Calculated properties

## cubic InAt (Fm-3m)
WC results
calculated energy gap: 0.25 eV

## monoclinic Al$_4$N$_3$As (Cm)
HSE results
remark: doubtful
calculated energy gap: 0.28 eV

## rhombohedral FeCaSb$_2$O$_6$ (R3), using the CaFeBi$_2$O$_6$ cell parameters
HSE results
calculated energy gap: 2.24 eV

## wurtzite GaAs (P63mc), -1.5% biaxial strain in the (11-20) plane
MN15 results
calculated energy gap: 2.68 eV
measured: unstrained GaAs (F-43m): band gap 1.42 eV (300 K, bulk)

## CaMg5As4 (P-3m1)
HSE12 results
calculated energy gap: 1.89 eV

## orthorhombic BT4 (Pmmn)
evGW0@r²SCAN results
calculated energy gap: 4.97 eV
measured: band gap 3.7 eV

## rhombohedral BiInSe$_2$ (R3m), under uniaxial strain of +1.5% in the [1-100] direction
r²SCAN+rVV10 results
calculated energy gap: 0.51 eV

## trigonal VSn$_2$Ga$_3$Ca$_3$O$_{14}$ (P321)
DD-r²SCANH results
calculated energy gap: 3.96 eV

## tetragonal YGeTaO$_6$ (P4$_2$nm), using the ScGeTaO$_6$ cell parameters
revPBE0 results
calculated energy gap: 5.25 eV

## trigonal Pb$_2$InLiO$_6$ (P-31m)
HSEsol results
calculated energy gap: 0.77 eV

## triclinic tetrathiafulvalene (C$_6$H$_4$S$_4$)
HSE06+D3(BJ) results
remark: doubtful: the cell isn't fully relaxed
calculated energy gap: 2.62 eV

## trigonal CoRhRu (P3m1)
r²SCAN results
calculated energy gap: 0.00 eV

## tetragonal CuHf$_2$As$_4$ (P-4m2)
HSE results
calculated energy gap: 0.00 eV

## triclinic NCl (P-1)
HSE results
calculated energy gap: 4.40 eV

## monoclinic Ga$_4$CuAu$_2$ (C2/m), at a pressure of 1 GPa
GGA-PBEsol results
calculated energy gap: 0.00 eV

## Sn5S4Se6 (C2/m)
DFT-LDA results
calculated energy gap: 0.75 eV
measured: SnS0.8Se1.2 (alloy, P-3m1): optical gap 1.53 eV (300 K, piezoreflectance)

## C12H12Br2Cl2AuN2 (P-1), +1.2% uniaxial strain along [100]
HSE06+D3(BJ) results
calculated energy gap: 0.00 eV

## monoclinic Ta$_2$HfSe$_4$ (C2/m), using the TiTa$_2$Se$_4$ cell parameters
r²SCAN results
calculated energy gap: 0.00 eV

## tetragonal Ni$_2$PtMn (P4/mmm)
PBEsol+SOC results
calculated energy gap: 0.00 eV

## rhombohedral Sn$_3$WS$_4$Se$_4$ (R3m)
AM05 results
calculated energy gap: 0.00 eV

## C6H10O6 (C2), at 4 GPa
ωB97X results
calculated energy gap: 11.34 eV

## MgZn3STe3 (Amm2)
evGW0@r²SCAN results
calculated energy gap: 1.81 eV

## tetragonal Pb$_2$PtLaSi (I4mm), ε = +2.4% along [110], all other strain components zero
HSE results
calculated energy gap: 0.00 eV

## trigonal discandium carbide (P-3m1), biaxially strained by -1.5% in the (0001) plane
rVV10 results
calculated energy gap: 0.00 eV